Calculated properties

Within rev-vdW-DF2, Sr₃Co₂S₅Cl₂ (space group No. 139) is found to have a volume of 21.1 Å³/atom.
SnCdS₂ (space group No. 166) was studied in PBEsol, where its volume equals 21.8 Å³/atom.
Within r2SCAN, CoPt₂NiGe₄ (space group No. 6) is found to have a volume of 14.7 Å³/atom.
Co5Pd3Ga2Ge2 (space group Pmm2) (at 4.5 GPa) was studied in PBE, where its volume equals 12.8 Å³/atom.
Within LDA, HfSiC₂ (space group No. 186) is found to have a volume of 12.7 Å³/atom.
Within EAM (force field), FeCoPtNi (space group No. 47) (+1.2% biaxial strain in the (010) plane) is found to have a volume of 11.8 Å³/atom.
Within SevenNet-0+D3(BJ) (machine-learned potential), ScIn₂GaO₆ (space group No. 148) (R-3 order with 100% unlike pairs) is found to have a volume of 11.9 Å³/atom.
purple plague (AuAl₂) (space group No. 225) (-1.5% uniaxial strain along [001]) was studied in EAM (force field), where its volume equals 19.9 Å³/atom. Experimentally, unstrained AuAl2 (Fm-3m) has a volume of 18.00 Å³/atom (diffraction).
Within AM05, 6H-silicon carbide (space group No. 186) is found to have a volume of 10.4 Å³/atom. In experiments on it, the volume is 10.36 Å³/atom (6-layer polytype, diffraction).
Within PBEsol, RbNaLi₂O₂ (space group No. 31) (+1.2% uniaxial strain along [001]) is found to have a volume of 15.9 Å³/atom.
Cd₂SeTe (space group No. 156) (-1.5% biaxial strain in the (0001) plane) was studied in bond-order (force field), where its volume equals 30.1 Å³/atom.
Within SevenNet-l3i5 (machine-learned potential), MgAg (space group No. 166) is found to have a volume of 19.0 Å³/atom. Measurements on MgAg (Pm-3m) find a volume of 18.00 Å³/atom (diffraction).
Sc2GaPAs2 (space group P-6m2) was studied in SevenNet-l3i5 (machine-learned potential), where its volume equals 24.8 Å³/atom.
W (space group Im-3m) was studied in PBEsol, where its volume equals 15.7 Å³/atom. As measured, it has a volume of 15.85 Å³/atom (298 K, diffraction).
lithium oxide (space group No. 225) was studied in PBE+D4, where its volume equals 8.1 Å³/atom. In the lab, Li2O (Fm-3m) shows a volume of 8.23 Å³/atom (diffraction).
Al₆P₅N (space group No. 157) (+1.2% biaxial strain in the (0001) plane) was studied in GFN1-xTB (tight binding), where its volume equals 20.2 Å³/atom.